Ag2SnSeTe2 (space group No. 36)
functional: r2SCAN+D3(BJ)
calculated direct band gap: 0.204 eV

RuIn3 (space group P42/mnm)
functional: mBJ
calculated direct band gap: 0.714 eV

CsRbPb2F6 (space group No. 6)
functional: GGA-PBEsol
calculated direct band gap: 3.983 eV

W2OF8 (space group C2/m), +3.6% biaxial strain in the (001) plane
functional: v2-sregTM
remark: doubtful: the gap is so narrow that the bands may be crossed or inverted
calculated direct band gap: 0.215 eV

SrInF5 (space group No. 2)
functional: evGW0@PBEsol
calculated direct band gap: 7.770 eV

Al2Se5 (space group No. 87), -2% uniaxial strain along [100]
functional: evGW0@r2SCAN
calculated direct band gap: 2.892 eV

LaTeF (space group P-6m2)
functional: GGA-PBEsol
calculated direct band gap: 0.542 eV

CsBrF2 (space group No. 194)
functional: HSE
calculated direct band gap: 4.907 eV
reciprocal of the direction-averaged inverse hole effective mass: 3.733 m0
C11: 16.58 GPa
C12: 9.16 GPa
C13: 9.68 GPa
C33: 17.02 GPa

rock-salt strontium selenide (space group No. 225), -3.6% biaxial strain in the (001) plane
functional: DSH
calculated direct band gap: 4.125 eV
expt.: unstrained SrSe (NaCl type, Fm-3m): smallest direct gap = 4.47 eV (single crystal, 2 K, direct gap at X point)

MgCdZn2O4 (space group P-42m)
functional: HISS
calculated direct band gap: 3.283 eV

Ba2AuN (space group R-3m)
functional: MS2
calculated direct band gap: 0.591 eV

GeSi3 (space group No. 156), -1.2% biaxial strain in the (0001) plane
functional: ωB97X
calculated direct band gap: 5.953 eV

Sc2Si2S7 (space group No. 12)
functional: AM05
calculated direct band gap: 1.714 eV

RbNbCl6 (space group No. 148), at 8 GPa
functional: M06-2X
calculated direct band gap: 6.015 eV

ScInY2N4 (space group No. 12)
functional: GGA-PBEsol
calculated direct band gap: 1.373 eV

In3Al2As5 (space group I-4m2)
functional: B3PW91
calculated direct band gap: 1.402 eV

Li2ClI (space group No. 122), +3% biaxial strain in the (001) plane, other dimensions held
functional: PBE0
calculated direct band gap: 6.019 eV

LaHfSbO6 (space group No. 149)
functional: DD-r2SCANH
calculated direct band gap: 6.439 eV

strontium orthostannate (space group No. 64), at 5 GPa
functional: r2SCANh+SOC
calculated direct band gap: 5.024 eV
expt.: Sr2SnO4 (Cmce) at ambient pressure: optical gap = 4.6 eV (roughly, at an unstated temperature, by optical absorption)

magnesium aluminum oxide spinel (space group No. 227), -1.5% uniaxial strain along [111]
functional: r²SCAN
calculated direct band gap: 6.220 eV

Hf2CN4 (space group No. 164), -2% uniaxial strain along [0001]
functional: HSE
calculated direct band gap: 3.714 eV
energy relative to the unstrained structure: 4.624 meV/atom
applied uniaxial stress (σ > 0 for tension): -5.858 GPa

GaBiSbInO6 (space group No. 146), at 2 GPa
functional: evGW@r2SCAN
calculated direct band gap: 4.731 eV

Ga2BiAsO8 (space group No. 65), on the lattice of Ga2BiSbO8
functional: HSE
calculated direct band gap: 0.673 eV

MgCd2S2Te (space group No. 156), at 3 GPa
functional: HSE
calculated direct band gap: 1.032 eV